Simulation summary

- V₇Pt (No. 200): DFT (PBE) formation energy -0.24 eV/atom
- B2 HfRu (No. 221): DFT (PBE) formation energy -0.77 eV/atom; vs experiment: formation enthalpy -183.6 kJ/mol (calorimetry)
- TaReO₆ (No. 4): DFT (r2SCAN) formation energy -2.27 eV/atom
- ScOF (No. 166): r2SCAN+rVV10 formation energy -4.06 eV/atom
- cubic BaFeO₃: DFT (r2SCAN) formation energy -2.20 eV/atom
- AgTe₃I (No. 53): r2SCAN+rVV10 formation energy -0.12 eV/atom
- Ca(NH₂)₂ (No. 122): DFT (r2SCAN) formation energy -0.61 eV/atom; vs experiment: Ca(NH2)2 (I41/amd): formation enthalpy -383.4 kJ/mol
- Li₂Sr₃P₂ (No. 166): BEEF-vdW formation energy -0.85 eV/atom
- rock salt LaP (No. 225): r2SCAN+rVV10 formation energy -1.82 eV/atom; vs experiment: formation enthalpy -72.2 kcal/mol (NaCl type)
- NaErMgCl₆ (No. 5): r2SCAN+rVV10 formation energy -2.40 eV/atom
- BeNiF₆ (No. 61): r2SCAN+rVV10 formation energy -2.30 eV/atom
- GaAlS₃ (No. 62): r2SCAN+D4 formation energy -1.01 eV/atom
- GeNF (R-3m): r2SCAN+rVV10 formation energy -1.12 eV/atom
- TiNbSe₄ (No. 8): r2SCAN+rVV10 formation energy -1.07 eV/atom
- Os₂AgGaAl₂ (No. 99): DFT (r2SCAN) formation energy -0.24 eV/atom
- D022 VNi₃: DFT (r2SCAN) formation energy -0.22 eV/atom
- Rh4Ga3Sn2 (R-3m): DFT (PBEsol) formation energy -0.59 eV/atom
- crednerite (CuMnO₂): r2SCAN+U formation energy -1.50 eV/atom
- Ga₂Se₂S (No. 9): r2SCAN+rVV10 formation energy -0.73 eV/atom
- BaTa₂O₆ (No. 123): DFT (r2SCAN) formation energy -3.23 eV/atom
- Na₂Zr₆N₇ (No. 164): r2SCAN+rVV10 formation energy -1.72 eV/atom
- La2Rh2Al (C2/c): DFT (PBEsol) formation energy -0.76 eV/atom
- Bi₂MgS₄ (No. 166): r2SCAN+rVV10 formation energy -0.76 eV/atom
- BaCoRuAs₂ (No. 119): r2SCAN+rVV10 formation energy -0.71 eV/atom
- CaAl₂Si₂ (No. 164): DFT (r2SCAN) formation energy -0.35 eV/atom
- NaInGeO₄ (No. 62): r2SCAN+rVV10 formation energy -1.97 eV/atom
- BaBr₂·H₂O (No. 11): DFT (r2SCAN) formation energy -1.82 eV/atom; vs experiment: BaBr2(H2O) (Pnma): formation enthalpy -1067 kJ/mol (298.15 K)
- HfSi₂PoO₈ (No. 119): DFT (r2SCAN) formation energy -2.72 eV/atom
- NpGa₂Si (No. 123): DFT (r2SCAN) formation energy -0.38 eV/atom
- SnSi4O(AsO4)6 (R-3): DFT (r2SCAN) formation energy -1.86 eV/atom
- Rb₂B₉C₂N₇ (No. 63): DFT (r2SCAN) formation energy -1.05 eV/atom
- ZnF₂ (No. 164): r2SCAN+rVV10 formation energy -2.52 eV/atom; vs experiment: ZnF2 (P42/mnm): formation enthalpy -764.4 kJ/mol (298 K, fluorine bomb calorimetry)